Calculated properties

formula, symmetry, system, method, remark, result, experimental value
BaScZn4, Pmmm, -, LDA, -, density of states within about 0.2 eV of the Fermi level 0.702 states/eV per atom, -
trigonal Zr2Cu4ZnAl, P-3m1, -, BEEF-vdW, -, density of states within about 0.2 eV of the Fermi level 0.451 states/eV per atom, -
LaRh2PtB, P4/mmm, on the lattice of YRh2PtB, PBEsol+U, -, density of states within about 0.2 eV of the Fermi level 0.163 states/eV per atom, -
Ti3In2Al, P4/mmm, on the lattice of Sc3In2Al, rMS-RPBEl, -, density of states within about 0.2 eV of the Fermi level 1.030 states/eV per atom, -
rhombohedral In2Ga2P3Sb, R3m, -, PBEsol, -, density of states within about 0.2 eV of the Fermi level 0.031 states/eV per atom; shear modulus (Hill average) 34.07 GPa; Young's modulus (Hill average) 87.00 GPa; elastic constant C11 114.5 GPa; elastic constant C12 42.98 GPa; elastic constant C13 35.13 GPa, -
monoclinic Ca2Os2Ge2C, C2/m, +2.4% [010]/[001] shear strain, r2SCAN, -, density of states within about 0.2 eV of the Fermi level 0.323 states/eV per atom; energy relative to the unstrained cell 1.783 meV/atom; shear stress 1.311 GPa, -
Sr2Cd2SiGe, P4mm, -, HISS, -, density of states within about 0.2 eV of the Fermi level 0.115 states/eV per atom, -
cubic Ca2AuSi, Fm-3m, -, r2SCAN, -, "density of states within about 0.2 eV of the Fermi level 0.459 states/eV per atom; mean Fermi velocity 6.192 10⁵ m/s; Drude plasma energy (mean over directions) 4.888 eV; resistivity times mean free path, ρλ (mean over directions) 15.32 10⁻¹⁶ Ω m²", -
W3Mo, Pm-3n, -, PBEsol, doubtful, density of states within about 0.2 eV of the Fermi level 0.432 states/eV per atom, -
Ta, Im-3m, -, MS-PBEl, -, "density of states within about 0.2 eV of the Fermi level 1.321 states/eV per atom; mean Fermi velocity 6.126 10⁵ m/s; Drude plasma energy (mean over directions) 9.153 eV; resistivity times mean free path, ρλ (mean over directions) 4.135 10⁻¹⁶ Ω m²", "plasma energy 7.2 eV (295 K, Drude fit)"
monoclinic Ti2SSe3, Pm, "ε_[100] = -3%, uniaxial", LDA, -, density of states within about 0.2 eV of the Fermi level 0.305 states/eV per atom, -
hexagonal TiAuAl, P6_3/mmc, -, PBEsol, -, density of states within about 0.2 eV of the Fermi level 0.908 states/eV per atom; shear modulus (Hill average) 61.04 GPa; Young's modulus (Hill average) 160.5 GPa; elastic constant C11 266.3 GPa; elastic constant C12 111.3 GPa; elastic constant C13 98.16 GPa, -
trigonal Zr3STe5, P3m1, -, LDA, -, density of states within about 0.2 eV of the Fermi level 0.335 states/eV per atom, -
tetragonal ZrTiNi2Cu2In2, P-4m2, -, r2SCAN, -, density of states within about 0.2 eV of the Fermi level 0.463 states/eV per atom, -
tetragonal LaAuZn2Sn, I4mm, -, WC, -, density of states within about 0.2 eV of the Fermi level 0.420 states/eV per atom, -
orthorhombic ZrRuPtZn, Pmmm, -, r²SCAN+rVV10, -, density of states within about 0.2 eV of the Fermi level 0.168 states/eV per atom; mean Fermi velocity 5.833 10⁵ m/s, -
Ti4MoWC4, Pm, +1.5% biaxial strain in the (001) plane, r²SCAN+rVV10, -, density of states within about 0.2 eV of the Fermi level 0.305 states/eV per atom, -
cubic MgNi2Sb, Fm-3m, -, LDA (VWN), -, density of states within about 0.2 eV of the Fermi level 0.423 states/eV per atom; mean Fermi velocity 6.249 10⁵ m/s, -
tetragonal BaAuCdGe2, I-4m2, -, SCAN+rVV10, -, density of states within about 0.2 eV of the Fermi level 0.265 states/eV per atom, -
rhombohedral bismuth, R-3m, "ε_[1-100] = -1.5%, uniaxial", HSE12s, -, "density of states within about 0.2 eV of the Fermi level 0.051 states/eV per atom; energy relative to the unstrained cell 1.424 meV/atom; uniaxial stress, positive in tension -0.822 GPa", -
tetragonal RuPt, P4/mmm, -, LDA, -, density of states within about 0.2 eV of the Fermi level 1.333 states/eV per atom; mean Fermi velocity 5.017 10⁵ m/s, -
triclinic iron tetranitride, P-1, ε_biax = -3% in the (001) plane, PBEsol, -, "density of states within about 0.2 eV of the Fermi level 0.326 states/eV per atom; spin polarisation near the Fermi level -43.96 %; largest spin moment on one atom 0.151 μB; energy relative to the unstrained cell 28.24 meV/atom; mean in-plane stress, positive in tension -21.56 GPa", -
orthorhombic Ti4C3N, Cmmm, -, r2SCAN, -, density of states within about 0.2 eV of the Fermi level 0.210 states/eV per atom, -
rhombohedral InSbO2, R-3m, -, SG4, -, density of states within about 0.2 eV of the Fermi level 0.159 states/eV per atom; mean Fermi velocity 12.08 10⁵ m/s, -
monoclinic HfNb2TiN2, Pm, -, PBEsol, -, "density of states within about 0.2 eV of the Fermi level 0.440 states/eV per atom; shear modulus (Hill average) 121.5 GPa; Young's modulus (Hill average) 310.1 GPa; Drude plasma energy (mean over directions) 2.973 eV; resistivity times mean free path, ρλ (mean over directions) 19.52 10⁻¹⁶ Ω m²; Poisson's ratio (Hill average) 0.277", -
tetragonal Hf2Ge, I4/mcm, ε_biax = -3% in the (001) plane, MN15-L, -, density of states within about 0.2 eV of the Fermi level 0.444 states/eV per atom, -
tetragonal HfZr3Cu2, P4mm, using the HfZr3Au2 cell parameters, HISS, -, density of states within about 0.2 eV of the Fermi level 0.398 states/eV per atom, -
monoclinic InB3SbAs3, Pm, -, LDA, -, density of states within about 0.2 eV of the Fermi level 0.044 states/eV per atom, -
tetragonal Co2HfSi2, I4/mmm, -, HSE06, -, density of states within about 0.2 eV of the Fermi level 0.284 states/eV per atom, -
Sr2AgAu4Sb3, P-4m2, on the lattice of Ba2AgAu4Sb3, r²SCAN+SOC, -, density of states within about 0.2 eV of the Fermi level 0.264 states/eV per atom, -
Zr2PtCuAl4, Amm2, -, r2SCAN, -, density of states within about 0.2 eV of the Fermi level 0.508 states/eV per atom, -
BaSrAg4, Immm, -, r2SCAN, -, density of states within about 0.2 eV of the Fermi level 0.361 states/eV per atom, -